DFT results

Task: estimate the HSE result for tetragonal Ag2CdSiTe4 (I-42m).
Answer: calculated smallest direct gap 1.099 eV and hole mass (harmonic mean over directions) 0.241 m_e

Q: What does MS-B86bl give for trigonal In3GaAl2As6 (P3m1)?
A: The calculated smallest direct gap is 0.205 eV.

Task: estimate the mTASK result for ZnS (P6222).
Answer: calculated smallest direct gap 3.375 eV
Measurements on ZnS (zincblende, F-43m) find a band gap of 3.68 eV (300 K).

Q: What does B3PW91 give for RbMgTlF4 (I4mm)?
A: The calculated smallest direct gap is 5.782 eV.

Task: estimate the HSE result for rhombohedral BaTiO3 (R3m) (+0.8% biaxial strain in the (11-20) plane).
Answer: calculated smallest direct gap 4.447 eV
Experimentally, unstrained BaTiO3 (tetragonal, P4mm) has a smallest direct gap of 3.05 eV (single crystal, 298 K, from k^2 extrapolation, optical absorption edge).

Task: estimate the rMGGAC result for trigonal Ge5Sn (P3m1) (remark: doubtful: the run may have ended in a false, metastable or unconverged electronic or spin state).
Answer: calculated smallest direct gap 0.392 eV

Task: estimate the HSE12s result for Ba3In2O5Se (P4/mmm).
Answer: calculated smallest direct gap 1.625 eV, hole mass (harmonic mean over directions) 0.919 m_e, shear modulus (Hill average) 38.86 GPa, Young's modulus (Hill average) 101.0 GPa, elastic constant C11 160.8 GPa and elastic constant C12 99.16 GPa

Q: What does GGA-PBEsol give for trigonal ordered LiTaSe0.5S1.5 (P3m1) (uniaxial [1-100] strain of +1.5%, laterally clamped)?
A: The calculated smallest direct gap is 1.336 eV.

Q: What does GGA-PBEsol give for Ga3AlSb4 (Pmm2)?
A: The calculated smallest direct gap is 0.302 eV.

Q: What does optB86b-vdW give for trigonal Na3In3SeS5 (P31m)?
A: The calculated smallest direct gap is 1.819 eV.

Task: estimate the HSE result for monoclinic CaMgIn2I6 (Pm).
Answer: calculated smallest direct gap 3.393 eV

Q: What does DSH give for orthorhombic potassium tantalate (KTaO3) (Cmmm)?
A: The calculated smallest direct gap is 5.394 eV.
In experiments on KTaO3 (Pm-3m), the smallest direct gap is 4.35 eV (single crystal, spectroscopic ellipsometry).

Task: estimate the HLE17 result for Ca2BiSbO6 (C2/m) (on the lattice of Ca2InSbO6).
Answer: calculated smallest direct gap 3.560 eV

Q: What does HSE give for In2AlGaS6 (P1) (on the lattice of In2AlGaSe6)?
A: The calculated smallest direct gap is 2.719 eV.

Q: What does HSE give for orthorhombic SrZn2O3 (Immm) (-4.5% isotropic strain within the (001) plane)?
A: The calculated smallest direct gap is 3.670 eV.

Task: estimate the HISS+SOC result for orthorhombic Na2AgBr3 (Immm) (in the unit cell of Na2AgCl3).
Answer: calculated smallest direct gap 5.114 eV

Task: estimate the HSE result for rhombohedral Ba2NF (R-3m) (at 6 GPa).
Answer: calculated smallest direct gap 1.673 eV

Task: estimate the r²SCAN result for rhombohedral Ba3As2O8 (R-3m) (in the unit cell of Ba3V2O8) (remark: doubtful: two programs disagree under PBEsol).
Answer: calculated smallest direct gap 5.356 eV

Task: estimate the HSE result for trigonal BaSr2ZnSi2O8 (P-3m1) (-2.25% (11-20) biaxial strain, out-of-plane dimension fixed).
Answer: calculated smallest direct gap 6.833 eV

Q: What does TASK give for tetragonal Fr2CsH3 (I4/mmm)?
A: The calculated smallest direct gap is 4.357 eV.

Q: What does Hartree-Fock give for tetragonal AgCuCdGeSe4 (I-4)?
A: The calculated smallest direct gap is 7.136 eV.

Task: estimate the AM05 result for monoclinic MgPb2SnSe4 (C2/m).
Answer: calculated smallest direct gap 0.451 eV

Task: estimate the SOGGA result for MgGa2S3Se (P1).
Answer: calculated smallest direct gap 2.512 eV

Task: estimate the HSE result for GeC (R3m).
Answer: calculated smallest direct gap 4.261 eV

Q: What does mBEEF give for Pb2CdS3 (Immm)?
A: The calculated smallest direct gap is 1.712 eV.

Q: What does HSE give for NaPbSb (P63mc) (remark: doubtful: the gap is so narrow that the bands may be crossed or inverted)?
A: The calculated smallest direct gap is 1.022 eV.

Task: estimate the GGA-PBEsol result for RbK2TlBr4 (P2/m) (+1.2% biaxial strain in the (001) plane).
Answer: calculated smallest direct gap 3.664 eV

Task: estimate the DFT-LDA result for trigonal Mg2ZnAs2 (P3m1) (-2.25% (0001) biaxial strain, out-of-plane dimension fixed).
Answer: calculated smallest direct gap 0.775 eV

Task: estimate the HSE result for trigonal Ca3Be2Cu2As4 (P-3m1) (remark: doubtful).
Answer: calculated smallest direct gap 1.232 eV

Q: What does revM11 give for rhombohedral Na2SrSnBr6 (R3)?
A: The calculated smallest direct gap is 8.649 eV.

Q: What does r²SCAN give for tetragonal HgPbS2 (P-4m2)?
A: The calculated smallest direct gap is 1.232 eV.

Q: What does GGA-PBEsol give for rhombohedral ordered Cd0.25Zn0.75Te (R3m) (uniaxial [11-20] strain of +4.5%, laterally clamped)?
A: The calculated smallest direct gap is 0.673 eV.